{"formula": "Bi12TiO20", "sg": "I23", "xc": "PBE0", "unit-cell parameter a [Å]": 10.235, "lab value": "a = 10.188 Å (X-ray diffraction)"}
{"formula": "zero-dimensional perovskite tetracesium lead hexabromide", "sg": "R-3c", "xc": "HSE06+D3", "unit-cell parameter a [Å]": 13.516, "unit-cell parameter c [Å]": 17.118, "lab value": "a = 13.695, c = 17.303 Å (single crystal, single-crystal X-ray diffraction)"}
{"formula": "CrF3", "sg": "R-3c", "xc": "DFT-r2SCAN", "unit-cell parameter a [Å]": 4.913, "unit-cell parameter c [Å]": 13.293, "lab value": "a = 4.986, c = 13.214 Å (time-of-flight neutron powder diffraction)"}
{"formula": "sphene (calcium titanium silicate)", "sg": "C2/c", "xc": "DFT-PBEsol", "shear modulus (isotropic average) [GPa]": 71.1, "isotropic modulus of elasticity E [GPa]": 180, "isotropic Poisson ratio ν": 0.267, "elastic constant C11 [GPa]": 194, "elastic constant C12 [GPa]": 77.7, "elastic constant C13 [GPa]": 61.6}
{"formula": "wolframite-type zinc tungstate", "xc": "revTPSS", "E_form [eV per atom]": -1.88, "lab value": "formation enthalpy = -1231 kJ/mol (298 K, Kubaschewski's thermochemical tables)"}
{"formula": "WCl6", "sg": "R-3", "xc": "DFT-PBE", "E_form [eV per atom]": -0.92, "lab value": "formation enthalpy = -598.3 kJ/mol, or -0.8859 eV/atom (298 K)"}
{"formula": "CeNi2Al3", "sg": "P6/mmm", "xc": "r²SCAN+D3", "remark": "in its own antiferromagnetic order", "magnetic moment [μB/atom]": 0.00}
{"formula": "B1 calcium selenide", "xc": "B3LYP", "remark": "of the electrons alone, at long wavelengths", "refractive index n": 2.20, "optical anisotropy Δn": 0.000, "lab value": "refractive index = 2.274 (B1, at 589 nm)"}
{"formula": "yttrium nickel germanide YNiGe3", "sg": "Cmmm", "xc": "MS2", "E_form [eV per atom]": -0.63}
{"formula": "Tl2Te3", "sg": "Cc", "xc": "DFT-PBEsol", "unit-cell parameter a [Å]": 11.761, "b [Å]": 6.635, "unit-cell parameter c [Å]": 10.121, "β [degrees]": 122.32}
{"formula": "AlB2-type CrB2", "sg": "P6/mmm", "xc": "rVV10", "cell volume per atom [Å³/atom]": 7.7, "lab value": "volume = 7.82 Å³/atom (diffraction)"}
{"formula": "YNiAl2 intermetallic", "sg": "Cmcm", "xc": "MS2", "cell volume per atom [Å³/atom]": 17.5}
{"formula": "cubic Sc2O3", "sg": "Ia-3", "case": "on the r2SCAN structure", "xc": "r²SCANh", "calculated band gap Eg [eV]": 5.38, "lab value": "band gap = 6.0 eV (approximate)"}
{"formula": "A15 vanadium-gallium", "xc": "optB86b-vdW", "cell volume per atom [Å³/atom]": 13.4}
{"formula": "Li2PbGeS4", "sg": "I-42m", "xc": "DFT-PBE", "cell volume per atom [Å³/atom]": 21.4}
{"formula": "ilmenite nickel titanate", "xc": "DFT-r2SCAN", "remark": "with HSE06's ε∞", "highest vibrational frequency at Γ including longitudinal-transverse optical splitting [cm-1]": 799}